Computed values

Hf3Si3N8 (space group R3) | MS2 | hole conductivity effective mass (directional harmonic mean): 1.570 m_e
SO2 (space group Aea2), +1% uniaxial strain along [010] | rev-vdW-DF2 | hole conductivity effective mass (directional harmonic mean): 1.989 m_e | ΔE vs. the undeformed cell: -0.027 meV/atom | axial stress under uniaxial loading (tensile positive): 0.152 GPa
bcc W | DFT (LDA) | V/N: 15.4 Å3/atom [experimental value: volume = 15.85 Å³/atom (298 K, diffraction)]
CuCNSe (space group P6₃mc) | DFT (LDA) | formation energy from the elements: 0.29 eV/atom
Co₂PdSiO₄ (space group Fmm2), +3% biaxial strain in the (001) plane | r2SCAN+rVV10 | magnetic moment: 0.75 Bohr magnetons per atom
MgZn₅S₆ (magnesium zinc sulfide) (space group C222), -3% uniaxial strain along [001] | DFT-HSE06 | theoretical minimum direct band gap: 3.474 eV | hole conductivity effective mass (directional harmonic mean): 0.475 m_e | median photon energy hν for optical transitions: 7.632 eV
AlB2-type NbB₂ (space group P6/mmm) | DFT-r2SCAN | spectral reflectance at 589 nm: 70.45 % | refractive index at a wavelength of 589 nm: 2.195 | optical extinction coefficient at a wavelength of 589 nm: 4.417 | refractive index at a wavelength of 193 nm: 2.409 | optical extinction coefficient at a wavelength of 193 nm: 1.974
Zr₃Si₅C₈ (space group P3m1) | DFT-HSE06 | theoretical E_g: 1.45 eV
AuCuSnTe₃ (gold copper tin telluride) (space group P2₁/m) | DFT-PBEsol | theoretical density: 8.379 g/cm³ | average distance from each atom to its closest neighbor: 2.708 Å | lattice parameter a: 8.186 Å | unit-cell edge length b: 4.287 Å | lattice constant c: 8.646 Å | lattice angle β of the conventional cell: 95.40 deg
Cd6TiO8 (space group Fm-3m), at 2 GPa | DFT-PBEsol (remark: doubtful: the gap is so narrow that the bands may be inverted) | average electron effective mass: 0.19 m_e
SrMgCu4Sn2 (space group R-3m) | DFT-r2SCAN | V/N: 19.1 Å3/atom
Ba2NiZn3Si2 (space group P3m1) | SG4 | theoretical E_g: 0.00 eV